Simulation summary

HSE06@PBE run on ordered Ga0.5Al1.5O3 in R3, neutral aluminum-on-gallium antisite defect (Al_Ga), 40-atom supercell finished: calculated widest gap near the Fermi level = 6.484 eV, calculated gap between filled and empty levels = 6.484 eV; vs experimental value: Ga0.5Al1.5O3 (alloy, R-3c): band gap 7.88 eV (film, XPS energy-loss onset)